Compound, Space group, Theory, Remark, Cell volume per atom [Å³/atom], measured
ilmenite-type MgGeO₃, R3̄, DFT-PBE, -, 10.1, volume 9.67 Å³/atom (diffraction)
L12 CuPd₃, -, DFT-PBE, -, 14.5, -
α-BeCl₂, -, PBE+D3(BJ), -, 22.1, volume 22.58 Å³/atom (diffraction)
MgCdAl₄S₈, F4̄3m, PET-OMAD-S (machine-learned potential), -, 19.0, -
La₂Rh₂Cd, P4/mbm, DFT-PBEsol, -, 22.4, -
antifluorite K₂Te, -, DFT-PBE, -, 46.0, volume 45.15 Å³/atom (diffraction)
MgCdSe2, P3m1, DFT-PBE, -, 28.3, -
Cs₄CaPbSn₂Br₁₂, I4/mmm, PET-OMAD-S (machine-learned potential), -, 38.3, -
GaBNP, P6̄m2, r2SCAN+rVV10, -, 15.2, -
Mg₂SnSiN₄, Pc, PET-OMat-S (machine-learned potential), -, 12.5, -
GaAlO3, R3m, SevenNet-0+D3(BJ) (machine-learned potential), doubtful: it relaxed to a cell whose proportions differ from the given one's by over 8%, 9.8, -
Cs₃Mg₃Br₅Cl₄, P1̄, DFT-r2SCAN, -, 30.2, -
W₃Mo₂, C2/m, EAM (force field), -, 15.9, -
Cs₂MoTlF₆, Fm3̄m, DFT-PBE, -, 21.9, volume 20.72 Å³/atom (diffraction)
LaCe₂Ir₉, R3m, PET-OMat-S (machine-learned potential), -, 18.3, -
SrCa₂AsBr₃, P4/mmm, LAK, -, 32.1, -
zinc-blende SiGe, -, DFT-PBEsol, -, 21.3, -
TiCrN₂, P6̄, DFT-PBEsol, -, 9.2, -
Cd4Te3Se, P-43m, MACE-MPA-0 (machine-learned potential), -, 35.0, -
AgPS₃, C2/m, DFT-PBEsol, -, 20.8, volume 21.13 Å³/atom (diffraction)
Ga₂Al₃PAs₄, I4̄m2, PET-MAD-S 1.6 (machine-learned potential), -, 22.4, -
SrCo₂P₂, I4/mmm, PET-OMat-S (machine-learned potential), -, 16.6, volume 16.71 Å³/atom (diffraction)
BiSbSTe₂, R3m, MACE-MPA-0+D3(BJ) (machine-learned potential), -, 29.6, -
MnFeCo₂, Imm2, MEAM (force field), -, 11.5, -